First-principles data

We ran LAK on HfGeSi2O8 (I-4m2, tetragonal) and found that its volume is 10.2 Å³ per atom.
We ran DFT-r2SCAN on Co4PdCu (P-6) (+0.8% uniaxial strain along [11-20]) and found that its magnetic moment is 1.28 μB per atom.
We ran LAK on HgInGa4Se8 (P-42m, tetragonal) and found that its computed band gap is 0.00 eV.
We ran DFT-PBEsol on FeNi2Ga (P4/mmm, tetragonal) (at 5 GPa) and found that its orbital moment of the most magnetic element is 0.083 μB.
When V4Fe5Ge (P4/mmm) is calculated with DFT-r2SCAN (remark: doubtful), the volume is 12.5 Å³ per atom.
We ran SevenNet-l3i5 (machine-learned potential) on ordered In0.5Al0.5Te (I4/mcm, tetragonal) and found that its bulk modulus is 15 GPa.
When Cs2KTbCl6 (P4/mmm, tetragonal) (P4/mmm ordering, 67% unlike pairs) is calculated with DFT-PBEsol (remark: doubtful), the energy relative to the Fm-3m order is 48.33 meV/atom.
When GaAl2B2P4N (Imm2, orthorhombic) is calculated with DFT-HSE06, the computed smallest direct gap is 1.416 eV.
We ran PET-OMat-S (machine-learned potential) on Nb4O5 (P42/nmc, tetragonal) and found that its volume is 12.3 Å³ per atom. Experimentally, it has a volume of 11.83 Å³/atom (diffraction).
We ran mBEEF on CuInTe2 (Pmn21, orthorhombic) (remark: doubtful: the cell isn't fully relaxed) and found that its energy relative to the I-42d structure is 51.48 meV/atom.
We ran DFT-r2SCAN on ordered Sn0.125Ge0.8125Si0.0625 (P3m1, trigonal) (+5.4% shear deformation between [0001] and [11-20]) and found that its energy relative to the unstrained cell is 8.944 meV/atom and its shear stress is 2.188 GPa.
We ran DFT-r2SCAN on Ti3CoS6 (R3, rhombohedral) (R3 ordering, 50% unlike pairs) and found that its density of states within about 0.4 eV of the Fermi level is 0.458 states/eV per atom, its spin polarisation near the Fermi level is -4.63 %, its largest spin moment on one atom is 1.875 μB and its energy relative to the R-3 order is 3.483 meV/atom.
We ran DFT-HSE06 on Cd4Pd6SnPb (C2/m, monoclinic) and found that its volume is 17.6 Å³ per atom.
We ran DFT-PBEsol on In2Al4N3P3 (Cm, monoclinic) and found that its volume is 16.4 Å³ per atom.
When 2H-NbSe2 (P63/mmc, hexagonal) is calculated with r2SCAN+D3(BJ), the Poisson's ratio (Hill average) is 0.289.
We ran AM05 on CuGaBr4 (I-4, tetragonal) (remark: doubtful) and found that its hole mass (harmonic mean over directions) is 2.337 m_e.